Ag (Fm-3m)
functional: LDA
density: 11.17 g cm⁻³
average distance from each atom to its closest neighbor: 2.831 Å
a: 4.003 Å
⟨d⟩ from the Ag site to its 12 NNs: 2.831 Å
expt.: density 10.5 g/cm³ (cubic close-packed), a = 4.085 Å

NaNiAlF<sub>6</sub> (P321, #150)
functional: PBE+U
cell volume per atom: 11.6 Å^3/atom

Pb<sub>3</sub>MgO<sub>4</sub> (P4/mmm, #123)
functional: PBEsol
remark: doubtful
c lattice constant: 11.16 Å

GeSiO<sub>4</sub> (Pmn2<sub>1</sub>, #31)
functional: PBEsol
a: 2.785 Å
lattice parameter b: 8.649 Å
c lattice constant: 4.301 Å
density: 5.281 g cm⁻³
average distance from each atom to its closest neighbor: 1.814 Å

WVSe<sub>4</sub>, 2D sheet
functional: vdW-DF-C09
D(E) averaged from about 0.2 eV below to about 0.2 eV above E<sub>F</sub>: 0.491 states/eV per atom
spin polarisation of the electronic states near the Fermi level: -14.98 %
maximum site-projected spin moment: 0.672 μ_B

AuGaTe<sub>2</sub> (P3m1, #156)
functional: optB88-vdW
cell volume per atom: 32.7 Å^3/atom

W<sub>2</sub>SeTe<sub>3</sub> (P3m1, #156)
functional: GW (G0W0 from PBE)
remark: doubtful
calculated band gap: 1.05 eV

CuAu-I-type platinum manganese, +2% biaxial strain in the (001) plane
functional: PBEsol
remark: doubtful: the run may have ended in a false, metastable or unconverged electronic or spin state
cell volume per atom: 14.1 Å^3/atom
expt.: unstrained MnPt (P4/mmm): volume 14.66 Å³/atom (diffraction)

Ta<sub>2</sub>NbWS<sub>8</sub> (P2/m, #10)
functional: PBE
formation enthalpy: -0.75 eV per atom

Ge<sub>3</sub>Pb<sub>2</sub>C<sub>3</sub> (P3m1, #156)
functional: r²SCAN
D(E) averaged from about 0.2 eV below to about 0.2 eV above E<sub>F</sub>: 0.311 states/eV per atom

Na2CoMnF7 (Imma)
functional: r²SCAN
net magnetization: 0.64 μ_B/atom

SnSi<sub>5</sub>Ge<sub>6</sub> (Cm, #8)
functional: vdW-DF-cx
formation enthalpy: 0.06 eV per atom

Cd5ZnP2BiAs (Amm2), +3% biaxial strain in the (001) plane
functional: MACE-MPA-0 (machine-learned potential)
cell volume per atom: 28.4 Å^3/atom

Ti<sub>3</sub>VO<sub>8</sub> (Cmmm, #65), +2.4% biaxial strain in the (100) plane, other dimensions held
functional: PBEsol
net magnetization: 0.08 μ_B/atom

InAlSb<sub>2</sub> (Cm, #8)
functional: GLLB-SC
calculated minimum direct band gap: 1.088 eV

Mg2SnZnO4 (I4mm)
functional: PBE
calculated band gap: 1.64 eV

Ba2ZrTiO6 (P4/mmm), at 5 GPa
functional: PBE
remark: doubtful
CBM effective mass: 0.70 m_e

HfNiGe2 (Pmn21), -2.4% uniaxial strain along [001]
functional: PBE
calculated band gap: 0.00 eV

KLiPdBr<sub>4</sub> (Pmmm, #47)
functional: LDA
remark: doubtful
reciprocal of the direction-averaged inverse hole effective mass: 1.291 m_e

ScZnGe (P-62m, #189)
functional: WC
D(E) averaged from about 0.2 eV below to about 0.2 eV above E<sub>F</sub>: 0.781 states/eV per atom

LaYAl2O6 (R32), -2.4% uniaxial strain along [0001], other dimensions held
functional: PBE
elastic strain energy: 7.534 meV per atom
uniaxial stress (+ tensile, − compressive): -9.291 GPa

NbMoReWS8 (Pmm2), +2% biaxial strain in the (010) plane, other dimensions held
functional: r2SCAN+D3(BJ)
D(E) averaged from about 0.4 eV below to about 0.4 eV above E<sub>F</sub>: 0.305 states/eV per atom
elastic strain energy: 10.88 meV per atom
mean in-plane stress σ<sub>∥</sub> (positive = tensile): 4.957 GPa

GeSn<sub>3</sub> (P-4m2, #115)
functional: GFN1-xTB (tight binding)
cell volume per atom: 31.1 Å^3/atom

BaSrNiAsO6 (F-43m)
functional: LDA
remark: doubtful
D(E) averaged from about 0.2 eV below to about 0.2 eV above E<sub>F</sub>: 0.453 states/eV per atom

SnGeO<sub>2</sub> (Pmn2<sub>1</sub>, #31)
functional: LDA
remark: doubtful: it includes the strain energy of another functional's geometry
formation enthalpy: -1.37 eV per atom

tetragonal CsBiNb2O7 (P4/mmm, tetragonal)
functional: PBE
CBM effective mass: 0.55 m_e

Sn<sub>2</sub>ZnTe<sub>3</sub> (P-3m1, #164)
functional: PET-MAD-S 1.6 (machine-learned potential)
remark: without LO-TO splitting
highest-frequency Γ mode without LO–TO splitting: 130 cm^-1

LiAgCl2 (R-3m)
functional: PET-MAD-S 1.6 (machine-learned potential)
incompressibility: 39 GPa

Ba<sub>2</sub>TaOsO<sub>6</sub> (P4/mmm, #123)
functional: rSCAN
remark: doubtful
cell volume per atom: 13.4 Å^3/atom

Ca2In (Pnma), +2% biaxial strain in the (001) plane
functional: PBEsol
a: 7.226 Å
lattice parameter b: 5.418 Å
c lattice constant: 9.712 Å
density: 3.406 g cm⁻³
average distance from each atom to its closest neighbor: 3.226 Å
shortest Ca–neighbor distance in the first coordination shell: 3.174 Å
expt.: Ca2In (Pnma): a = 7.275, b = 5.371, c = 9.99 Å (diffraction, on the paper's own axes)

Al<sub>2</sub>Ga<sub>3</sub>N<sub>3</sub>P<sub>2</sub> (R3m, #160)
functional: LDA
formation enthalpy: -0.55 eV per atom

MgSnO<sub>2</sub> (P4mm, #99), at 2 GPa
functional: LDA
cell volume per atom: 15.4 Å^3/atom